{"compound": "Zn4MgS3Te2", "space_group": "#160", "method": "DFT (r2SCAN)", "hole mass (harmonic mean over directions) [m_e]": 0.417}
{"compound": "SrS3", "space_group": "#113", "method": "mBEEF", "hole mass (harmonic mean over directions) [m_e]": 1.551}
{"compound": "Pt2Cd2SiGe", "space_group": "#26", "method": "LDA (VWN)", "theoretical band gap [eV]": 0.00}
{"compound": "CsCl-type CaHg", "space_group": "Pm-3m", "system": "Ga substituting for Hg, 1 in 16", "method": "SevenNet-0 (machine-learned potential)", "substitution energy [eV]": 0.20}
{"compound": "Sc3GeTe2", "space_group": "#70", "method": "hybrid DFT (HSE06)", "theoretical band gap [eV]": 0.00}
{"compound": "Si3Ge2Sn", "space_group": "#6", "system": "neutral antisite Sn on the Si sublattice (Sn_Si) (site 3 of 6), 24-atom host supercell, chemical potentials taken from the elemental phases", "method": "rMS-RPBEl", "remark": "doubtful: it includes the strain energy of another functional's geometry", "formation energy [eV]": 0.40}
{"compound": "PdPt2Te6", "space_group": "#162", "method": "rVV10", "theoretical band gap [eV]": 0.00}
{"compound": "CrMoW (11-20) surface", "space_group": "#156", "system": "4.3 Å thin film", "method": "HSEsol+SOC", "work function [eV]": 4.74}
{"compound": "Co21Mn2B6", "space_group": "#225", "system": "substitutional Al on the B site (Al_B), 1/6 substitution", "method": "HISS", "density of states within about 0.4 eV of the Fermi level [states/eV per atom]": 0.209, "spin polarisation near the Fermi level [%]": -5.64, "net spin moment of the cell [μB]": 43.4, "largest spin moment on one atom [μB]": 4.048}
{"compound": "rocksalt MgTe", "experimental value": "MgTe (P63mc): volume 33.00 Å³/atom (diffraction)", "method": "DFT (r2SCAN)", "volume [Å³ per atom]": 26.3}
{"compound": "La8Zn", "space_group": "I4/mmm", "method": "DFT (PBEsol)", "formation energy [eV per atom]": 0.00}
{"compound": "NpNa5O6", "space_group": "#12", "system": "substitutional N on the O site (N_O) (site 1 of 2), 1/18 substitution", "method": "DFT (PBEsol)", "substitution energy [eV]": 5.24}